Within HSE12, a (11-20) slab of RbKZn2P2 (space group P-3m1) (t_film = 6.1 Å) is found to have a computed E_g (direct) of 2.081 eV.
Within PBEsol, the (010) surface of MnGa2O4 (space group C2/m) (4.5 Å film) (remark: not the ground state) is found to have a work function Φ of 4.01 eV.
A (100) slab of BaZnIn3 (space group I4mm) (t_film = 9.4 Å) was studied in r2SCAN+rVV10, where its work function Φ equals 3.66 eV.
Within PBEsol, F substituting for O (3-fold site) in Rb2H2SeO2Cl4 (space group Cmc21) (1 in 8) (remark: doubtful) is found to have a computed widest band gap in the vicinity of the Fermi level of 1.037 eV.
Within vdW-DF-cx, diamond (carbon) is found to have a mean atomic volume of 5.7 Å³ per atom. In experiments on it, the volume is 5.67 Å³/atom (293 K, diffraction).
Within LDA, Y2V2O7 (space group C2/m) is found to have a max. atomic spin moment m_s of 1.035 μB.
Within WC, the (100) surface of GeS2 (space group Fdd2) (6.4 Å film) is found to have an electron affinity of 4.04 eV.
Y3Au5 (space group P-62m) was studied in PET-OMat-S (machine-learned potential), where its G_Hill equals 31.76 GPa, its E_VRH equals 85.10 GPa, its c11 equals 135.6 GPa, its c12 equals 70.82 GPa, its c13 equals 70.15 GPa and its c33 equals 107.9 GPa.